[MS2] monoclinic GeHf₃O₈ (#12): direction-averaged hole mass mh (harmonic mean) = 1.953 m₀
[HSE06@PBE] W3MoTe8 (P-6m2), +3% biaxial strain in the (0001) plane: computed band gap = 0.93 eV
[GGA-PBEsol] hexagonal BiInPd₄ (#187): formation energy from the elements = -0.35 eV/atom
[GGA-PBEsol] hexagonal Mn₂SeTe (#187), ε_biax = -1.2% in the (0001) plane: net magnetization = 0.00 μ_B/atom
[SCAN] orthorhombic AsNbPTa (#44), -3.6% biaxial (010) strain at constant perpendicular cell length: density of states within about 0.2 eV of the Fermi energy = 0.141 states/eV per atom, ΔE vs. the undeformed cell = 61.24 meV per atom, avg. in-plane stress (+ = tension) = -17.84 GPa
[GFN1-xTB (tight binding)] zinc-blende AlAs (F-43m), -1% biaxial strain in the (001) plane: V/N = 21.5 Å3/atom; vs measured: unstrained AlAs (F-43m): volume = 22.67 Å³/atom (diffraction)
[GGA-PBE] cubic BaZrO3 (Pm-3m), -3% biaxial strain in the (001) plane: conduction-band effective mass = 0.48 m₀
[DFT-LDA] orthorhombic NbSi₄Ti (#38) (remark: doubtful: it includes the strain energy of another functional's geometry): formation energy from the elements = -0.58 eV/atom